Computed values

formula  space group  system  method  V/N [Å³/atom]  observed
In2GaN3  P-3m1  at 15 GPa  DFT-PBEsol  11  -
KO2RbTl2  Cm  under biaxial strain of -1.6% in the (010) plane  r2SCAN+D3(BJ)  23  -
CaSe4W  I4_1/a  -  DFT-r2SCAN  28  -
Cd3SeTe5Zn3  P3m1  pressure: 0.5 GPa  DFT-HSE06  31  -
VRu  Cmmm  -  HISS  13  VRu (Pm-3m): volume = 13.37 Å³/atom (diffraction)
HfPtSi  F-43m  -  DFT (LDA)  18  HfPtSi (Pnma): volume = 15.91 Å³/atom (diffraction)
WMoRh2  P4/mmm  -  DFT (LDA)  14  -
NiAs-type baria  P6_3/mmc  -  vdW-DF-C09  20  -
FeIn  P6/mmm  -  SevenNet-0 (machine-learned potential)  19  -
CaZn3Ga  I4mm  -  DFT-PBEsol  18  -
AlN2Sc  R3m  -  CHGNet 0.3.0 (machine-learned potential)  13  -
BBiIn4P4  Imm2  -  DFT-r2SCAN  25  -